Simulation summary

RPBE run on α-Si3N4, C at the N position (site 2 of 4), 1-in-16 replacement finished: computed widest DOS gap near the Fermi level EF = 2.954 eV, computed electronic gap between occupied and empty levels = 0.000 eV; vs measured: undoped Si3N4 (P31c): optical gap 5.6 eV (powder, diffuse reflectance edge)
DFT-PBEsol run on hexagonal ZnSe, Bi at the Se position, +0.75% biaxial strain in the (0001) plane, 1/18 doping (remark: doubtful: the moment doesn't fit the electron count, so bands are partly filled on this k-mesh) finished: computed widest DOS gap near the Fermi level EF = 0.579 eV, computed electronic gap between occupied and empty levels = 0.000 eV; vs measured: undoped ZnSe (wurtzite, P63mc): band gap 2.8 eV (0 K, direct)
DFT-PBEsol run on cubic PtSnS [#198] finished: computed widest DOS gap near the Fermi level EF = 0.688 eV, computed electronic gap between occupied and empty levels = 0.688 eV
DFT-PBEsol run on trigonal CdZn3S2Se2 [#156], P at the Se position (next to 1 Cd and 3 Zn), dopant: P, 25% (remark: doubtful) finished: computed widest DOS gap near the Fermi level EF = 0.397 eV
DFT (r2SCAN) run on rhombohedral AlSc4N5 [#166] finished: computed widest DOS gap near the Fermi level EF = 0.538 eV, computed electronic gap between occupied and empty levels = 0.538 eV
RPBE run on trigonal Cd3Mg3SSe5 [#156] finished: computed widest DOS gap near the Fermi level EF = 1.296 eV, computed electronic gap between occupied and empty levels = 1.296 eV
DFT-PBEsol run on trigonal Ga3AlN4 [#156], C at the N position (site 1 of 4), 1-in-16 replacement finished: computed widest DOS gap near the Fermi level EF = 1.917 eV, computed electronic gap between occupied and empty levels = 0.000 eV; vs measured: Ga3AlN4 (alloy, P63mc): band gap 3.95 eV (film, 106 nm, 300 K, spectroscopic ellipsometry)
DFT-PBE run on rhombohedral SbVC2 [#160], neutral antisite vanadium on the Sb sublattice, periodic cell with 28 atoms finished: computed widest DOS gap near the Fermi level EF = 0.251 eV, computed electronic gap between occupied and empty levels = 0.000 eV